Simulation summary

With PBEsol, harmonic, we obtain for Pa3Te (Pm-3m) (at: R) a softest optical mode frequency at q = 0 in GGA-PBEsol (negative if unstable) of 113 cm⁻¹, a PBEsol wavenumber of the highest mode at q = 0 with no LO-TO correction of 171 cm⁻¹, a PBEsol frequency of the softest cell-doubling mode (negative values denote imaginary modes) of 24 cm⁻¹, a PBEsol minimum phonon frequency ω_min (negative if imaginary, otherwise set to 0) of 0 cm⁻¹, a highest phonon frequency calculated with PBEsol of 176 cm⁻¹ and a PBEsol mean phonon frequency ⟨ω⟩ of 113 cm⁻¹. With r2SCAN meta-GGA, we obtain for Ca3Ga3Al (Imm2) a G-modulus of 24 GPa and an E-modulus of 59 GPa. Experimentally, Cu2CoSnS4 (I-42m) has a Young's modulus of 58.9 GPa (polycrystal, 97% dense, from ultrasonic speeds of sound). With r2SCAN meta-GGA, we obtain for stannite-type Cu2CoSnS4 a G-modulus of 33 GPa and an E-modulus of 86 GPa. Calculations on Cu3SiS4 (I-42m) with r2SCAN meta-GGA yield a formation energy per atom of -0.54 eV per atom. Calculations on KTb2CuSe4 (Cmcm) with r2SCAN meta-GGA (remark: 4f levels left out) yield a calculated band gap E_g of 1.06 eV. With r2SCAN+DMFT at 600 K with a fixed double counting, paramagnetic, with an assumed rate for phonons, we obtain for Pr2Co15Ga2 (R-3m) a ρ_DMFT(600 K) of 87 uOhm cm. With r2SCAN+rVV10, we obtain for Ta2NiSe7 (C2/m) a mass density of 7.48 g cm⁻³, a ΔE vs. competing phases of 10 meV per atom, an atomization energy per atom of 4.75 eV per atom and a N(E_F) of 0.12 per eV per atom. Calculations on Ni2Te3O8 (C2/c) with r2SCAN+U yield a net spin moment of 0.00 μB per atom. Calculations on ScAgSn2 (P4/mmm) with r2SCAN, for the best-conducting or the mean polarisation (remark: above a zero of ε1 at 1.58 eV that is too damped to count) yield a ħω_p of the lowest plasmon (most conductive polarisation or polarisation average) of 13.35 eV. With Meep, on r2SCAN+rVV10 with the gap of HSE06, we obtain for Rb2CuSb (Cmcm) an image contrast of the mask's dense lines of 94.8 % and a mask's best-focus shift between two pitches of 14.2 nm. With r2SCAN+rVV10, we obtain for the (001) surface of Ba2Zn (I4/mmm) a workfunction of 2.67 eV. Calculations on NaCrSe2 (R-3m) with r2SCAN meta-GGA yield a G-modulus of 35 GPa and an E-modulus of 85 GPa. With HSE06 hybrid DFT, we obtain for Cu2CdSiSe4 (I-42m) a calculated smallest direct gap of 1.52 eV. With HSE06 with spin-orbit coupling, we obtain for LaMgSnH (P4/nmm) a smallest energy separation ΔE between E_F and a Weyl or Dirac crossing with the HSE06 hybrid functional of 0.01 eV, a Weyl node separation (nodes closest to E_F, HSE06) of 0.00 Å⁻¹, a minimum HSE06 gap on a sphere enclosing the nearest Weyl or Dirac point of 0.028 eV and a log₁₀ of the HSE06 free-electron density n (cm⁻³) at room temperature of 19.9. Calculations on Ba6ZrO8 (Fm-3m) with r2SCAN meta-GGA yield an aa component of the lattice thermal conductivity tensor at room temperature (BTE with r2SCAN force constants) of 1.81 W m⁻¹ K⁻¹, a κ_ph(300 K) parallel to b from the Peierls–Boltzmann equation at the r²SCAN level of 1.81 W m⁻¹ K⁻¹, a κ_L,c(300 K) from DFT (r2SCAN) + phonon BTE of 1.81 W m⁻¹ K⁻¹, a phonon mean free path at 50% cumulative lattice thermal conductivity at room temperature (BTE, r2SCAN) of 8.7 nm, an isotopically pure average lattice thermal conductivity at room temperature (r2SCAN, BTE) of 1.81 W m⁻¹ K⁻¹ and a four-phonon contribution to the total scattering rate of heat-carrying phonons at room temperature (BTE, r2SCAN) of 12.9 %. With ensemble Monte Carlo (on r2SCAN's valleys corrected by HSE06), we obtain for CuPt-ordered Ga0.5Al0.5As an electron velocity roll-off from the peak field E_p to 2E_p of 28 %, a maximum electron drift velocity of 1.56 10⁷ cm/s, an applied field needed to bring electrons to 90% of their highest drift velocity of 4.5 kV/cm, a longitudinal electron mobility (∥ E, Monte Carlo) of 4800 cm²/Vs, an electric field at peak electron drift velocity of 6.4 kV/cm and an average carrier energy for electrons under a 100 kV/cm applied field of 0.480 eV. With Boltzmann equation in r2SCAN+U, we obtain for Ni34Mn3O40 (I4/mmm) (remark: without scattering by spins) an isotropically averaged lattice contribution to the thermal conductivity at room temperature (DFT+U, r2SCAN functional) of 16.5 W m⁻¹ K⁻¹. Calculations on NaSr3TaO6 (R-3c) with r2SCAN+rVV10 yield a formation energy per atom of -3.11 eV per atom. Calculations on Fe7Ni2 (P-3m1) with phonons alone in PBEsol, with the spins held in order, at 300 K yield a phonon-limited electron MFP at room temperature of 35.0 nm and a phonon-limited electrical resistivity at room temperature of 5.84 uOhm cm. With r2SCAN+U, we obtain for Sr2VO(PO4)2 (Cc) a mass density of 4.25 g cm⁻³ and a ΔE vs. competing phases of -20 meV per atom. With r2SCAN meta-GGA, we obtain for a (111)-oriented surface of ordered Mg0.5Zn0.5Ga (P4/mmm) a workfunction of 3.99 eV. With r2SCAN meta-GGA, we obtain for olivine Mn2GeS4 a net spin moment of 0.00 μB per atom. With r2SCAN meta-GGA, we obtain for Ag6ZnSn (Amm2) a net spin moment of 0.00 μB per atom. With r2SCAN meta-GGA, we obtain for CuInSnSe4 (I-4) an optical dielectric constant calculated with r2SCAN of 9.21.